{"compound": "Ge3Si3N8", "space_group": "C2", "method": "PBE+D3(BJ)", "remark": "doubtful: it includes the strain energy of another functional's geometry", "energy of formation [eV/atom]": -0.61}
{"compound": "O6SnSr2Zr", "space_group": "Amm2", "method": "LDA", "remark": "doubtful: it includes the strain energy of another functional's geometry", "energy of formation [eV/atom]": -3.15}
{"compound": "W2Si3", "space_group": "Fmmm", "method": "PET-OMAD-S (machine-learned potential)", "energy of formation [eV/atom]": 0.20}
{"compound": "ordered PdSe1.5S0.5", "space_group": "Pc", "method": "PBE", "remark": "doubtful: it includes the strain energy of another functional's geometry", "energy of formation [eV/atom]": -0.24}
{"compound": "AlAsLaP", "space_group": "Pmm2", "method": "PBEsol", "energy of formation [eV/atom]": -0.64}
{"compound": "HfS2Se2Sn", "system": "isolated sheet", "method": "LDA", "remark": "doubtful: it includes the strain energy of another functional's geometry", "energy of formation [eV/atom]": -0.86}
{"compound": "CdF6Pt", "space_group": "R-3m", "method": "PBE+D3(BJ)", "energy of formation [eV/atom]": -1.55}
{"compound": "LaO6Sr2Zr", "space_group": "Fm-3m", "method": "revPBE", "remark": "doubtful: it includes the strain energy of another functional's geometry", "energy of formation [eV/atom]": -2.75}
{"compound": "MgO2Sn", "space_group": "P4mm", "method": "SevenNet-l3i5+D3(BJ) (machine-learned potential)", "energy of formation [eV/atom]": -1.80}
{"compound": "TaWMo2Si8", "space_group": "I-4m2", "method": "PET-OMAD-S (machine-learned potential)", "energy of formation [eV/atom]": -0.53}
{"compound": "YSiGeTaO8", "space_group": "I-4m2", "method": "SevenNet-0 (machine-learned potential)", "energy of formation [eV/atom]": -2.65}
{"compound": "Ge4Pb3Si", "space_group": "P3m1", "method": "SevenNet-0 (machine-learned potential)", "energy of formation [eV/atom]": 0.17}
{"compound": "HfTiNbN3", "space_group": "P3m1", "method": "r²SCAN", "remark": "doubtful: it includes the strain energy of another functional's geometry", "energy of formation [eV/atom]": -1.63}
{"compound": "NiTi", "space_group": "P4/mmm", "method": "LDA", "energy of formation [eV/atom]": -0.38, "experimental value": "NiTi (phase not stated): formation enthalpy -67.8 kJ/mol (298 K)"}
{"compound": "Ge2Si2TiV", "space_group": "C2", "method": "PET-OMat-S (machine-learned potential)", "energy of formation [eV/atom]": -0.37}
{"compound": "MoReS2Se2", "space_group": "P3m1", "method": "vdW-DF-C09", "remark": "doubtful: it includes the strain energy of another functional's geometry", "energy of formation [eV/atom]": -0.60}
{"compound": "Co3GeNi5Si3", "space_group": "Pm", "method": "LDA", "energy of formation [eV/atom]": -0.47}
{"compound": "BaCaO6Sn2", "space_group": "Pmm2", "method": "SevenNet-l3i5 (machine-learned potential)", "energy of formation [eV/atom]": -2.13}
{"compound": "SnTe4Ti", "space_group": "P-3m1", "method": "rev-vdW-DF2", "energy of formation [eV/atom]": -0.37}
{"compound": "ordered SnS1.75Se0.25", "space_group": "R3m", "method": "PBE", "energy of formation [eV/atom]": -0.36}
{"compound": "MnP-type IrSi", "method": "LAK", "remark": "doubtful: it includes the strain energy of another functional's geometry", "energy of formation [eV/atom]": -0.70, "experimental value": "formation enthalpy -129 kJ/mol, or -0.667 eV per atom"}
{"compound": "CGe2PbSi2", "space_group": "P3m1", "method": "PBEsol", "remark": "doubtful: the cells may differ in a second way, such as a distortion that only some of them made, so their differences needn't come from the stated change", "energy of formation [eV/atom]": 0.26}
{"compound": "Ge2NbSb", "space_group": "R3m", "method": "LDA", "energy of formation [eV/atom]": 0.10}
{"compound": "MgSnAs2", "space_group": "P3m1", "method": "LDA", "energy of formation [eV/atom]": -0.21}
{"compound": "SmY", "space_group": "P4/mmm", "method": "PBEsol", "energy of formation [eV/atom]": 0.04}
{"compound": "NbPtS4", "space_group": "P2/m", "method": "PBE+rVV10L", "remark": "doubtful: it includes the strain energy of another functional's geometry", "energy of formation [eV/atom]": -0.59}
{"compound": "C2CdGaSc", "space_group": "P-4m2", "method": "PBE", "energy of formation [eV/atom]": 0.83}
{"compound": "Ag3Br2Cl2Cu", "space_group": "R-3m", "method": "r2SCAN+D3(BJ)", "remark": "doubtful: it includes the strain energy of another functional's geometry", "energy of formation [eV/atom]": -0.52}
{"compound": "MnVP2", "space_group": "P-3m1", "method": "PBE", "energy of formation [eV/atom]": -0.68}
{"compound": "Co9Cu", "space_group": "Amm2", "method": "PET-OMat-S (machine-learned potential)", "energy of formation [eV/atom]": 0.04}
{"compound": "HfO6Pb2Sn", "space_group": "Pmm2", "method": "PBE", "remark": "doubtful: it includes the strain energy of another functional's geometry", "energy of formation [eV/atom]": -1.93}
{"compound": "FeO2Pb", "space_group": "P4/mmm", "method": "r²SCAN", "energy of formation [eV/atom]": -0.68}